First-principles data

- cubic LiMgPtSn (F-43m): MACE-MPA-0 (machine-learned potential) G_Hill 34.14 GPa, Young's modulus (Voigt–Reuss–Hill average) 90.14 GPa, elastic stiffness c11 103.0 GPa, elastic stiffness c12 73.92 GPa, elastic stiffness c44 59.79 GPa, Poisson's ratio (Voigt–Reuss–Hill average) 0.320
- triclinic Tl2SnSe3 (P-1): PBEsol hole conductivity effective mass (directional harmonic mean) 0.333 m0
- double perovskite Ba2NiMoO6 (Fm-3m): PBEsol atomic volume 12.7 Å³ per atom [experimental value: volume = 13.03 Å³/atom (diffraction)]
- monoclinic Ge2SiN4 (Cc): PBE calculated minimum direct band gap 2.745 eV
- monoclinic ordered Sn0.25Si0.75O2 (P2/m), under biaxial strain of -1.6% in the (001) plane: rigid-ion Morse (force field) atomic volume 9.0 Å³ per atom
- monoclinic ordered Si0.5Ge2.5N4 (Pm), (001)-plane biaxial strain: +2.4%, cell clamped out of plane: CHGNet 0.3.0 (machine-learned potential) elastic strain energy 14.76 meV atom⁻¹, mean in-plane normal stress in the tension-positive convention 7.546 GPa
- orthorhombic Na2Bi2Te3Se (Imm2): PBE calculated minimum direct band gap 0.476 eV
- cubic Ti3NiSi8 (Pm-3m): PBE enthalpy of formation -0.12 eV atom⁻¹
- hexagonal BiVC2 (P63mc), under biaxial strain of +1.2% in the (0001) plane: SevenNet-0+D3(BJ) (machine-learned potential) (remark: doubtful: it relaxed to a cell whose proportions differ from the given one's by over 8%; without LO-TO splitting) highest phonon wavenumber at q = 0 (without LO–TO splitting) 805 1/cm
- CaMnPb (P4/nmm): WC (remark: not the ground state) magnetization M 1.27 μB per atom
- tetragonal CoNiAl2 (P4/mmm): revTPSS (remark: doubtful: it includes the strain energy of another functional's geometry) enthalpy of formation -0.62 eV atom⁻¹
- cubic Fe3Sn (Fm-3m), ↑↓↑↓ spin stacking of (110) planes: PBEsol magnetization M 0.00 μB per atom [experimental value: Fe3Sn (P63/mmc): saturation moment per atom = 1.7 μB (single crystal, 2 K, SQUID magnetometry)]
- monoclinic MnCrF5 (C2/c): PBE+U lattice parameter a 8.768 angstrom, lattice parameter b 6.412 angstrom, unit cell dimension c 7.528 angstrom, ∠(a, c) of the conventional cell 115.5 degrees [experimental value: a = 8.586, b = 6.291, c = 7.381 Å (structure determination, on the paper's own axes)]
- trigonal Ru2RhAl3 (P-3m1): WC N(E) within ~0.2 eV of EF 0.532 states/eV per atom
- c-boron monophosphide: revPBE+D3(BJ) calculated minimum direct band gap 3.460 eV [experimental value: BP (F-43m): smallest direct gap = 4.25 eV (film, photo- and electroreflectance)]
- Ge2BiSb3Te8 (Cm), -1.6% uniaxial strain along [100]: MACE-MPA-0 (machine-learned potential) elastic strain energy 0.908 meV atom⁻¹, uniaxial stress (tension positive) -0.542 GPa
- tetragonal TaNb2P3 (I4/mmm): PBE N(E) within ~0.2 eV of EF 0.768 states/eV per atom
- trigonal ordered TiS0.5Se1.5 (P-3m1), P-3m1 ordering, 25% unlike pairs: r2SCAN+rVV10 (remark: doubtful: it includes the strain energy of another functional's geometry) enthalpy of formation -1.35 eV atom⁻¹
- cubic barium selenate (F-43m): PBEsol atomic volume 17.9 Å³ per atom [experimental value: BaSeO4 (Pnma): volume = 15.63 Å³/atom (293 K, diffraction)]
- scheelite-type barium tungsten oxide (I41/a): r2SCAN crystal density 6.323 g/cm3, mean nearest-neighbor separation 1.952 angstrom, lattice parameter a 5.653 angstrom, unit cell dimension c 12.66 angstrom, mean Ba-site bond distance (CN = 8) 2.765 angstrom [experimental value: density = 6.4 g/cm³ (tetragonal), a = 5.64, c = 12.689 Å (tetragonal)]
- cubic Fe7Ni (Im-3m), uniaxial strain ε = -3% along [110]: PBE N(E) within ~0.2 eV of EF 0.999 states/eV per atom, spin polarization around the Fermi energy -21.38 %, maximum spin magnetic moment on a single atom 2.529 μB, elastic strain energy 6.506 meV atom⁻¹, uniaxial stress (tension positive) -5.941 GPa
- rhombohedral MgZn2O3 (R3), pressure: 5 GPa: PBEsol hole conductivity effective mass (directional harmonic mean) 0.715 m0
- trigonal HfSnS2Te2 (P3m1), under biaxial strain of +0.5% in the (0001) plane: PBE+D3(BJ) atomic volume 26.5 Å³ per atom
- monoclinic PbSi5N8 (Pm): PBE effective mass of electrons 0.56 m0
- α-germanium(II) telluride (R3m): LDA atomic volume 25.3 Å³ per atom [experimental value: GeTe (Fm-3m): volume = 26.81 Å³/atom (diffraction)]
- orthorhombic Rb2SnO2 (P212121), under biaxial strain of -1.5% in the (001) plane: PBE calculated minimum direct band gap 2.297 eV
- W3NbS4Se4 (P-6m2): GFN1-xTB (tight binding) atomic volume 17.6 Å³ per atom
- monoclinic ordered Ta0.75Nb0.25C (C2/m), under biaxial strain of +1% in the (001) plane: PET-OMAD-S (machine-learned potential) elastic strain energy 3.578 meV atom⁻¹, mean in-plane normal stress in the tension-positive convention 5.210 GPa
- tetragonal barium aluminum niobate (P4/mmm), pressure: 7.5 GPa: HSEsol calculated minimum direct band gap 1.891 eV
- tetragonal zinc germanium diphosphide (I-42d), in the CdGeP2 lattice: HSE06@PBE calculated band-gap energy 1.33 eV [experimental value: unstrained ZnGeP2 (chalcopyrite, I-42d): band gap = 2.2 eV (298 K)]
- tetragonal NaLaSn2O6 (P4/mmm), pressure: 12 GPa: revPBE+U bulk modulus B 194 GPa
- Ag6GaSb (Pmm2): LDA (remark: doubtful: it includes the strain energy of another functional's geometry) enthalpy of formation 0.01 eV atom⁻¹